| formula | symmetry | case | experiment | method | result |
|---|---|---|---|---|---|
| SrYSc2GaSiS2 | Pmmn | - | - | r²SCAN | formation energy -1.55 eV/atom |
| Na3Y4AgSe4S4 | C2/m | - | - | r²SCAN | bulk modulus 49 GPa |
| PdThSe2 | P21/c | (111) surface | - | r²SCAN | surface energy 0.66 J/m2 |
| CaSi₂B₂O₈ | #2 | - | CaSi2B2O8 (Pnma): volume = 10.46 Å³/atom (diffraction) | r²SCAN | volume 8.3 Å³/atom |
| Zr₁₀Ta₇C₁₆O₂ (0001) | #164 | - | - | r²SCAN | surface energy 0.12 J/m2 |
| TiSn4Ge3O12 | R-3 | - | - | r²SCAN | electronic permittivity by r2SCAN 4.41 |
| ScZrBi (001) | #139 | - | - | r²SCAN+rVV10 | surface energy 0.88 J/m2 |
| La₅Cu₃GaSi₄BrF | #166 | - | - | r²SCAN+rVV10 | volume 22.3 Å³/atom |